| Crystal | Symmetry | Case | experiment | Theory | Calculated band gap Eg [eV] |
|---|---|---|---|---|---|
| tetragonal Cs2AsF5 | I4mm | (100) slab, 9.9 Å thick film | - | DFT-PBEsol | 4.5 |
| FeB-type ZrGe | - | (110) slab, 6.8 Å thick film | bulk ZrGe (Pnma): band gap 0 eV (metallic, no gap) | HISS+SOC | 0.0 |
| tetragonal LaPtGa3 intermetallic | I4mm | (100) slab, 8.7 Å thick film | - | rev-vdW-DF2 | 0.0 |
| NiAu5 intermetallic | - | (100)-cut slab, approximately 13 Å in thickness, {100}-oriented in the parent tetragonal frame, silver in place of the outermost gold | - | HSEsol+SOC | 0.0 |
| scheelite-type ScVO4 | - | (101) slab, 4.4 Å thick film | bulk ScVO4 (I41/amd): optical gap 3.49 eV (77 K, lowest band of the luminescence excitation spectrum) | HISS | 5.7 |
| cubic ordered Mg0.5Cd1.5Ge | Pn-3m | - | - | DFT-HSE06 | 0.0 |
| orthorhombic Y2InN (yttrium indium nitride) | Cmcm | - | - | DFT (LDA) | 0.0 |
| Zr3In intermetallic | - | (0001)-cut slab, ca. 10 Å thick, outermost indium exchanged for tin | - | HISS | 0.0 |